Sc2 Se1 Si1 (space group #166)
functional: PBEsol
phonon-induced electrical resistivity parallel to the basal plane at 300 K: 20.88 uOhm cm
phonon resistivity ρph parallel to c at T = 300 K: 28.57 uOhm cm
λep: 0.173
electronic mean free path ℓ at 300 K: 13.88 nm

Hf2 In1 Mo1 (space group #123)
functional: r²SCAN
phonon-induced electrical resistivity parallel to the basal plane at 300 K: 28.14 uOhm cm
phonon resistivity ρph parallel to c at T = 300 K: 38.90 uOhm cm
λep: 0.491
electronic mean free path ℓ at 300 K: 6.461 nm

P1 Ta1 Zr1 (space group #189)
functional: PBEsol
remark: doubtful
phonon-induced electrical resistivity parallel to the basal plane at 300 K: 310.6 uOhm cm
phonon resistivity ρph parallel to c at T = 300 K: 89.69 uOhm cm
λep: 1.558
electronic mean free path ℓ at 300 K: 1.387 nm

Ba1 Ga1 Pt1 (space group #194)
functional: r²SCAN
phonon-induced electrical resistivity parallel to the basal plane at 300 K: 34.98 uOhm cm
phonon resistivity ρph parallel to c at T = 300 K: 74.10 uOhm cm
λep: 0.645
electronic mean free path ℓ at 300 K: 3.741 nm

As1 C1 Nb1 Ti1 (space group #186)
functional: r²SCAN
phonon-induced electrical resistivity parallel to the basal plane at 300 K: 27.87 uOhm cm
phonon resistivity ρph parallel to c at T = 300 K: 25.12 uOhm cm
λep: 0.162
electronic mean free path ℓ at 300 K: 14.19 nm

Au1 Zn1 (space group #164), (3,3) superlattice
functional: PBEsol
phonon-induced electrical resistivity parallel to the basal plane at 300 K: 6.987 uOhm cm
phonon resistivity ρph parallel to c at T = 300 K: 10.82 uOhm cm
λep: 0.445
electronic mean free path ℓ at 300 K: 12.87 nm
experimental value: Au1 Zn1 (Pm-3m): resistivity = 7.9 μΩ cm (298 K)

Mo5 Y1 (space group #123)
functional: r²SCAN
phonon-induced electrical resistivity parallel to the basal plane at 300 K: 12.81 uOhm cm
phonon resistivity ρph parallel to c at T = 300 K: 31.76 uOhm cm
λep: 0.453
electronic mean free path ℓ at 300 K: 6.552 nm

As2 Lu3 S1 (space group #164)
functional: r²SCAN
phonon-induced electrical resistivity parallel to the basal plane at 300 K: 17.91 uOhm cm
phonon resistivity ρph parallel to c at T = 300 K: 19.49 uOhm cm
λep: 0.271
electronic mean free path ℓ at 300 K: 11.49 nm

BaCa2Mg (space group P4/mmm)
functional: r²SCAN
phonon-induced electrical resistivity parallel to the basal plane at 300 K: 37.37 uOhm cm
phonon resistivity ρph parallel to c at T = 300 K: 42.91 uOhm cm
λep: 0.449
electronic mean free path ℓ at 300 K: 6.018 nm

As2 La1 Ni2 (space group #164)
functional: PBEsol
phonon-induced electrical resistivity parallel to the basal plane at 300 K: 22.43 uOhm cm
phonon resistivity ρph parallel to c at T = 300 K: 24.38 uOhm cm
λep: 0.333
electronic mean free path ℓ at 300 K: 6.767 nm

D022 NbGa3, +1.6% strain applied along the [001] axis
functional: r²SCAN
remark: doubtful
phonon-induced electrical resistivity parallel to the basal plane at 300 K: 25.78 uOhm cm
phonon resistivity ρph parallel to c at T = 300 K: 25.84 uOhm cm
λep: 0.113
electronic mean free path ℓ at 300 K: 27.31 nm

Mg1 Pt2 Si2 Sr1 (space group #164)
functional: r²SCAN
phonon-induced electrical resistivity parallel to the basal plane at 300 K: 11.34 uOhm cm
phonon resistivity ρph parallel to c at T = 300 K: 200.9 uOhm cm
λep: 0.487
electronic mean free path ℓ at 300 K: 8.468 nm

Zr2CAs (space group R3m)
functional: r²SCAN
phonon-induced electrical resistivity parallel to the basal plane at 300 K: 48.45 uOhm cm
phonon resistivity ρph parallel to c at T = 300 K: 104.0 uOhm cm
λep: 0.681
electronic mean free path ℓ at 300 K: 2.728 nm

TiP-type ZrAs (space group P63/mmc)
functional: r²SCAN
phonon-induced electrical resistivity parallel to the basal plane at 300 K: 32.00 uOhm cm
phonon resistivity ρph parallel to c at T = 300 K: 53.05 uOhm cm
λep: 0.249
electronic mean free path ℓ at 300 K: 7.684 nm
experimental value: resistivity = 393 μΩ cm (powder, 300 K, four-lead)

Ag1 Sc3 Si2 Zn3 (space group #189)
functional: r²SCAN
phonon-induced electrical resistivity parallel to the basal plane at 300 K: 33.33 uOhm cm
phonon resistivity ρph parallel to c at T = 300 K: 15.44 uOhm cm
λep: 0.134
electronic mean free path ℓ at 300 K: 14.56 nm

Cu1 Pd1 Sc2 (space group #123)
functional: PBEsol
remark: doubtful
phonon-induced electrical resistivity parallel to the basal plane at 300 K: 17.34 uOhm cm
λep: 0.466